CdS (cadmium sulphide) (#194) by PBEsol on HSE06 bands with spin–orbit coupling (remark: doubtful: the result may have an error that comes from the set-up or the analysis) → direction-averaged hole drift mobility at room temperature 17.44 cm²/(V s), basal-plane hole mobility at room temperature 20.26 cm²/(V s), hole mobility along the c axis at room temperature 11.81 cm²/(V s) [lab value: CdS (P63mc): hole mobility 15 cm²/(V s) (in the basal plane, 295 K, drift mobility, time of flight), hole mobility 0.005 m²/(V s) (300 K, pure); CdS (wurtzite, P63mc): hole mobility 50 cm²/(V s) (300 K)]
B₃N₂P (#119), +1% biaxial strain in the (100) plane by PBEsol on HSE06 bands with spin–orbit coupling (remark: doubtful) → direction-averaged hole drift mobility at room temperature 96.44 cm²/(V s), μh (300 K, perpendicular to the strained plane) 266.0 cm²/(V s)
Al₂AsSb (#115), +0.75% biaxial strain in the (001) plane by PBEsol on HSE06 bands with spin–orbit coupling (remark: doubtful) → direction-averaged hole drift mobility at room temperature 351.8 cm²/(V s), mean μp within the strained plane at room temperature 379.8 cm²/(V s), μh (300 K, perpendicular to the strained plane) 296.0 cm²/(V s)
AlBAs₂ (#160) by PBEsol on HSE06 bands with spin–orbit coupling (remark: doubtful) → direction-averaged hole drift mobility at room temperature 632.4 cm²/(V s), basal-plane hole mobility at room temperature 851.4 cm²/(V s), hole mobility along the c axis at room temperature 194.4 cm²/(V s)
B2PSb (R3m), +3% biaxial strain in the (0001) plane by PBEsol on HSE06 bands with spin–orbit coupling (remark: doubtful) → direction-averaged hole drift mobility at room temperature 2404 cm²/(V s), mean μp within the strained plane at room temperature 3070 cm²/(V s), μh (300 K, perpendicular to the strained plane) 1074 cm²/(V s)
CsAu (cesium auride) (#221), at 1.5 GPa by PBEsol on HSE06 bands with spin–orbit coupling → direction-averaged hole drift mobility at room temperature 876.1 cm²/(V s)
AlBNAs (R3m) by PBEsol on HSE06 bands with spin–orbit coupling (remark: doubtful) → direction-averaged hole drift mobility at room temperature 282.8 cm²/(V s), basal-plane hole mobility at room temperature 408.3 cm²/(V s), hole mobility along the c axis at room temperature 31.89 cm²/(V s), mean μp within the strained plane at room temperature 408.3 cm²/(V s), μh (300 K, perpendicular to the strained plane) 31.89 cm²/(V s)
ScAlN₂ (#115) by PBEsol on HSE06 bands with spin–orbit coupling → direction-averaged hole drift mobility at room temperature 51.46 cm²/(V s), basal-plane hole mobility at room temperature 29.66 cm²/(V s), hole mobility along the c axis at room temperature 95.06 cm²/(V s), mean μp within the strained plane at room temperature 29.66 cm²/(V s), μh (300 K, perpendicular to the strained plane) 95.06 cm²/(V s)
PbTiO3 (P4mm) by PBEsol on HSE06 bands with spin–orbit coupling → direction-averaged hole drift mobility at room temperature 82.47 cm²/(V s), basal-plane hole mobility at room temperature 103.1 cm²/(V s), hole mobility along the c axis at room temperature 41.28 cm²/(V s), mean μp within the strained plane at room temperature 103.1 cm²/(V s), μh (300 K, perpendicular to the strained plane) 41.28 cm²/(V s)
YGaN₂ (#115), -0.75% biaxial strain in the (110) plane by PBEsol on HSE06 bands with spin–orbit coupling → direction-averaged hole drift mobility at room temperature 38.80 cm²/(V s), mean μp within the strained plane at room temperature 42.44 cm²/(V s), μh (300 K, perpendicular to the strained plane) 31.53 cm²/(V s)
B₂AsSb (#115), +2.4% biaxial strain in the (001) plane by PBEsol on HSE06 bands with spin–orbit coupling → direction-averaged hole drift mobility at room temperature 4721 cm²/(V s), mean μp within the strained plane at room temperature 4448 cm²/(V s), μh (300 K, perpendicular to the strained plane) 5269 cm²/(V s)
InN (indium(III) nitride), +0.5% uniaxial strain along [0001] by PBEsol on HSE06 bands with spin–orbit coupling → direction-averaged hole drift mobility at room temperature 54.07 cm²/(V s), hole mobility parallel to the applied stress at room temperature 42.88 cm²/(V s), average μh normal to the stress axis at room temperature 59.66 cm²/(V s) [lab value: unstrained InN (wurtzite, P63mc): hole mobility 30 cm²/(V s) (300 K)]
Sc₂InN₃ (#139), -1.2% uniaxial strain along [001] by PBEsol on HSE06 bands with spin–orbit coupling (remark: doubtful) → direction-averaged hole drift mobility at room temperature 154.5 cm²/(V s), average μh normal to the stress axis at room temperature 228.7 cm²/(V s)
SrAlSiH (#156) by PBEsol on HSE06 bands with spin–orbit coupling → direction-averaged hole drift mobility at room temperature 206.5 cm²/(V s), basal-plane hole mobility at room temperature 232.3 cm²/(V s), hole mobility along the c axis at room temperature 154.8 cm²/(V s)